Computed values

Formula & Space group & Case & Theory & Remark & Result & lab value \\
\hline
In₂HfTi₃ & P4/mmm, No. 123 & - & PET-MAD-S 1.6 (machine-learned potential) & - & elastic stiffness coefficient c44 66.12 GPa; ν_H 0.276; speed of sound (longitudinal, polycrystalline) 4.515 km s⁻¹; transverse acoustic velocity v_T in polycrystalline form 2.510 km s⁻¹; elastic Debye temperature θ_D 309.2 K & - \\
1T-NbTe₂ & - & at 0.5 GPa & optB86b-vdW & - & volume per atom 26.1 Å3/atom & NbTe2 (C2/m) at ambient pressure: volume 26.20 Å³/atom (diffraction) \\
Sn2Si3 & Cm & - & PBEsol & - & lowest optical-branch frequency at the BZ center (negative for an imaginary mode) 28.95 cm⁻¹ & - \\
Cd₆SeSTe₄ & C2, No. 5 & - & HSE06 & - & calculated minimum direct band gap 0.926 eV & - \\
ZnMg₅O₆ & P-4m2, No. 115 & at 1.5 GPa & DD-r²SCANH & - & calculated electronic band gap 5.94 eV & - \\
In2Sb2S3Te3 & R-3m & - & r²SCAN+D3(BJ) & - & lowest optical-branch frequency at the BZ center (negative for an imaginary mode) -64.37 cm⁻¹ & - \\
SnS₂ & Fd-3m, No. 227 & -2.4% uniaxial strain along [001] & CHGNet 0.3.0 (machine-learned potential) & - & strain energy 0.717 meV atom⁻¹; uniaxial normal stress (compression negative) -0.393 GPa & - \\
TaHf₂Se₄Te₂ & P3m1, No. 156 & -1% uniaxial strain along [1-100] & vdW-DF-cx & - & calculated electronic band gap 0.00 eV & - \\
Mg₆SSe₅ & C2/m, No. 12 & - & HSE06 & - & calculated minimum direct band gap 2.889 eV & - \\
RbScSnBr6 & P312 & - & PBEsol & doubtful & effective mass of electrons 6.74 mₑ & - \\
CdAg₂GeS₂Se₂ & Fmm2, No. 42 & - & HSE06 & - & formation enthalpy -0.41 eV/atom & - \\
Ga₂Au₂Ba & I4/mmm, No. 139 & - & WC & - & electronic density of states near the Fermi level (within about 0.2 eV) 0.568 states/eV per atom & - \\
Bi₂BaS₄ & R-3m, No. 166 & on the lattice of SrBi2S4 & r²SCAN+rVV10 & - & avg. NN distance r_NN 2.853 Å; mean Ba-site bond distance (CN = 6) 3.066 Å & - \\
Ge₃Si & P-4m2, No. 115 & at 2 GPa & PBEsol & doubtful & average lattice thermal conductivity at 300 K 42.82 W/m·K; phonon thermal conductivity perpendicular to the c-axis at 300 K 45.71 W/m·K; c-axis κ_lat at 300 K 37.03 W/m·K; orientation-averaged phonon thermal conductivity at 300 K for isotopically pure material 48.30 W/m·K & - \\
Sb₂GaP₃ & R3, No. 146 & on the lattice of In2GaP3 & r2SCAN & without LO-TO splitting & highest phonon wavenumber at q = 0 (without LO–TO splitting) 396 cm⁻¹ & - \\
Ba₃Br₅Cl & Amm2, No. 38 & - & r2SCAN & - & volume per atom 33.7 Å3/atom & - \\
AlLa₃S & Pm-3m, No. 221 & - & r2SCAN & - & formation enthalpy -0.92 eV/atom & - \\
Zn₄Mg₃Se₇ & R3m, No. 160 & - & PET-OMat-S (machine-learned potential) & - & lowest optical-branch frequency at the BZ center (negative for an imaginary mode) 26.40 cm⁻¹; average lattice thermal conductivity at 300 K 10.26 W/m·K; phonon thermal conductivity perpendicular to the c-axis at 300 K 10.62 W/m·K; c-axis κ_lat at 300 K 9.535 W/m·K; orientation-averaged phonon thermal conductivity at 300 K for isotopically pure material 10.75 W/m·K & - \\
HfAu5Al & P4/mmm & - & PBEsol & - & lowest optical-branch frequency at the BZ center (negative for an imaginary mode) 46.75 cm⁻¹; 300 K lattice-scattering resistivity in the basal plane 26.55 micro-ohm cm; 300 K lattice-scattering resistivity along c 25.02 micro-ohm cm; total EPC strength λ 0.578; conduction-electron mean free path at 300 K 4.798 nm & - \\
TaGaCaO₅ & C2/c, No. 15 & - & r²SCAN+D3(BJ) & doubtful: it includes the strain energy of another functional's geometry & formation enthalpy -2.96 eV/atom & - \\
hcp Co & P63/mmc & +1% uniaxial strain along [1-100] & mBEEF & - & electronic density of states near the Fermi level (within about 0.2 eV) 0.798 states/eV per atom; spin polarization ratio near the Fermi energy -68.70 %; maximum site-projected spin moment 1.765 μB; strain energy -0.138 meV atom⁻¹; uniaxial normal stress (compression negative) 1.312 GPa & unstrained Co (P63/mmc): ordered moment 1.71 μB (powder, for Co) \\
AlB₂P₂As & I-4m2, No. 119 & -1% biaxial strain in the (001) plane & r²SCAN-L & - & strain energy 2.460 meV atom⁻¹; average in-plane stress (σ_xx + σ_yy)/2 (tensile > 0) -2.520 GPa & - \\
Cr₄NbTa & I-4m2, No. 119 & - & MS-PBEl & - & volume per atom 13.5 Å3/atom & - \\
β-MoGe₂ & I4/mmm, No. 139 & +1.6% uniaxial strain along [001], other dimensions held & OFR2 & - & electronic density of states near the Fermi level (within about 0.2 eV) 0.239 states/eV per atom; mean Fermi velocity ⟨v_F⟩ 3.880 10⁵ m/s; strain energy 4.005 meV atom⁻¹; uniaxial normal stress (compression negative) 5.159 GPa & - \\